Calculated properties

When L12 PdAu3 (Pm-3m) is calculated with LDA (remark: doubtful), the mean density of states in a window of roughly ±0.2 eV centred on E_F is 0.311 states/eV per atom.

We ran revPBE on ZrWSn2Se4S4 (C2/m) (+1.5% biaxial strain in the (100) plane) and found that its calculated band-gap energy is 0.00 eV.

When NaLaW2Se8 (I-4) is calculated with PET-OMat-S (machine-learned potential), the minimum optical phonon frequency ω_min at the Γ point (imaginary modes negative) is 21.33 cm^-1.

We ran HSE06@PBE on Ba3AsPO8 (R3m) (+1.5% uniaxial strain along [0001]) and found that its calculated minimum direct band gap is 6.546 eV.

We ran PBE on TaSiC2 (P3m1) and found that its mean atomic volume is 12.5 A^3/atom.

We ran rSCAN on CdZnTe2 (R-3m) (remark: doubtful: it includes the strain energy of another functional's geometry) and found that its formation energy is -0.28 eV atom⁻¹.

When AlVO4 (Cmmm) is calculated with AM05 (remark: doubtful: it includes the strain energy of another functional's geometry), the formation energy is -2.67 eV atom⁻¹.

When 4H-Si is calculated with PET-OMat-S (machine-learned potential), the bulk modulus is 90 GPa. In the lab, Si (diamond, Fd-3m) shows a bulk modulus of 97.9 GPa (isothermal).

We ran PW91 on rocksalt AgBr (Fm-3m) (+0.5% biaxial strain in the (111) plane) and found that its mean atomic volume is 24.8 A^3/atom. When unstrained AgBr (Fm-3m) is measured, the volume is 24.07 Å³/atom (diffraction).

When YSc2GaN4 (I-4m2) is calculated with PBEsol, the hole effective mass m_h* harmonically averaged over directions is 0.292 m_e.

We ran SevenNet-0 (machine-learned potential) on In5PAs4 (I-4) (-2% biaxial strain in the (001) plane) (remark: without LO-TO splitting) and found that its highest-frequency Γ mode without LO–TO splitting is 290 cm^-1.

We ran LDA on FeNi2 (I4/mmm) and found that its formation energy is -0.03 eV atom⁻¹.